DFT results

[DFT-PBEsol] CaMgS2 [R-3m]: atomic volume = 19.8 Å3/atom
[PBEsol+D3] hexagonal gallium telluride [P6₃/mmc]: atomic volume = 29.0 Å3/atom; vs expt.: GaTe (C2/m): volume = 29.94 Å³/atom (diffraction)
[PET-OMat-S (machine-learned potential)] yttrium nickel borocarbide (YNi₂B₂C) [I4/mmm]: atomic volume = 10.9 Å3/atom
[PET-OMat-S (machine-learned potential)] ZrPtGe [F-43m]: atomic volume = 19.9 Å3/atom; vs expt.: ZrPtGe (Pnma): volume = 16.91 Å³/atom (295 K, diffraction)
[SevenNet-0 (machine-learned potential)] MoTa₂VO₈ [Cm]: atomic volume = 13.9 Å3/atom
[vdW-DF-cx] SnCuO2 [P4mm]: atomic volume = 14.3 Å3/atom
[MACE-MPA-0 (machine-learned potential)] ordered Ba₀.₅Sr₀.₂₅Ca₀.₂₅TiO₃ [I4/mmm]: atomic volume = 12.6 Å3/atom
[DFT-r2SCAN] Ir₂PdNi₃Si₃ [Amm2]: atomic volume = 12.3 Å3/atom
[SevenNet-l3i5 (machine-learned potential)] SnSi₂Ge₃ [Pmn2₁]: atomic volume = 24.2 Å3/atom
[PET-MAD-S 1.6 (machine-learned potential)] WRuO₄ [Cmmm]: atomic volume = 10.9 Å3/atom
[DFT-PBE] Hf4PtCd [C2/m]: atomic volume = 20.7 Å3/atom
[DFT-PBEsol] tetragonal scheelite BiVO4 [I41/a]: atomic volume = 12.6 Å3/atom; vs expt.: BiVO4 (Pbcn): volume = 13.46 Å³/atom (diffraction)
[DFT-PBE] K₂Pb₇ [P3̄m1]: atomic volume = 36.5 Å3/atom
[PET-OMat-S (machine-learned potential)] ZnSiP2 [P3m1]: atomic volume = 19.6 Å3/atom
[DFT-PBEsol] AlInN2 [P2/m]: atomic volume = 10.5 Å3/atom
[SevenNet-l3i5 (machine-learned potential)] Eu₄ClF₇ [P4̄3m]: atomic volume = 18.3 Å3/atom
[DFT-PBEsol] ScAl₂In₃N₆ [P2/m]: atomic volume = 11.0 Å3/atom
[MACE-MPA-0+D3(BJ) (machine-learned potential)] barium zirconate (BaZrO₃) [I4/mcm]: atomic volume = 15.2 Å3/atom; vs expt.: BaZrO3 (Pm-3m): volume = 14.73 Å³/atom (diffraction)
[DFT-r2SCAN] lead metastannate (PbSnO₃) [Cmcm]: atomic volume = 14.1 Å3/atom; vs expt.: PbSnO3 (Fd-3m): volume = 15.39 Å³/atom (diffraction)
[DFT-PBE] ordered CdS₀.₅Se₀.₅ [P3m1]: atomic volume = 28.0 Å3/atom
[DFT-PBE] InGaScAlO6 [Cm]: atomic volume = 12.3 Å3/atom
[rigid-ion Morse (force field)] ilmenite-type zinc metagermanate: atomic volume = 9.7 Å3/atom
[SevenNet-0 (machine-learned potential)] Cu [Fm-3m]: atomic volume = 11.8 Å3/atom; vs expt.: volume = 11.83 Å³/atom (diffraction)
[PET-OMAD-S (machine-learned potential)] ordered In₀.₅Al₀.₅As₀.₅Sb₀.₅ [R3m]: atomic volume = 22.7 Å3/atom